Computed values

When CeNpSe₂S (Cmcm, No. 63) is calculated with r2SCAN+rVV10, the volume is 27 Å³/atom.
We ran r2SCAN on MnFe₆B₂ (Immm, No. 71) and found that its volume is 10 Å³/atom.
When Rb₂PbSi₂O₇ (C2/c, No. 15) is calculated with r2SCAN, the volume is 14 Å³/atom.
When La8Sb3As3 (C2) is calculated with r2SCAN+rVV10, the volume is 30 Å³/atom.
When CaLaTe2 (P63/mmc) is calculated with r2SCAN+rVV10, the volume is 33 Å³/atom.
When Pd₃Pt₂Au₃ (Immm, No. 71) is calculated with r2SCAN, the volume is 16 Å³/atom.
When Cs₂BaI₄ (C2/m, No. 12) is calculated with r2SCAN+rVV10, the volume is 51 Å³/atom.
When ZrTiRu (Imma, No. 74) is calculated with r2SCAN, the volume is 17 Å³/atom.
We ran r2SCAN on Ba₃Mg₂Ga₂ (Pbcm, No. 57) and found that its volume is 34 Å³/atom.
When Na2Y2NpS6 (C2/m) is calculated with r2SCAN+rVV10, the volume is 24 Å³/atom.
When SrAgSn₂ (Cmcm, No. 63) is calculated with r2SCAN, the volume is 27 Å³/atom.
When Ag2ScAlO4 (P-3m1) is calculated with r2SCAN, the volume is 12 Å³/atom.
We ran r2SCAN on CaB₂C₂ (P4/mbm, No. 127) and found that its volume is 11 Å³/atom.
We ran r2SCAN on Nb₃In (Cmcm, No. 63) and found that its volume is 19 Å³/atom. Experimentally, Nb3In (Pm-3n) has a volume of 18.64 Å³/atom (diffraction).
When CaFeSi (P4/nmm, No. 129) is calculated with r2SCAN, the volume is 19 Å³/atom.
We ran r2SCAN+rVV10 on ordered EuI₁.₅Br₀.₅ (P3m1, No. 156) and found that its volume is 41 Å³/atom.
We ran r2SCAN on LaNi₂Al₂ (P4/nmm, No. 129) and found that its volume is 18 Å³/atom.
When In₆PuO₁₂ (R3̄, No. 148) is calculated with r2SCAN+U, the volume is 13 Å³/atom.
When ScNbNi₄Al₂ (P4/mmm, No. 123) is calculated with r2SCAN, the volume is 13 Å³/atom.
When ordered IrGa₀.₅Al₁.₅ (Pmc2₁, No. 26) is calculated with r2SCAN, the volume is 15 Å³/atom.
We ran r2SCAN+rVV10 on Cs₄Ca₃Cl₁₀ (I4/mmm, No. 139) and found that its volume is 32 Å³/atom.
When Ni₇Pt₂Cu (P1̄, No. 2) is calculated with r2SCAN, the volume is 12 Å³/atom.
When LaGa₂Al (C2/m, No. 12) is calculated with r2SCAN, the volume is 22 Å³/atom.
When La4C7 (P21/c) is calculated with r2SCAN, the volume is 18 Å³/atom.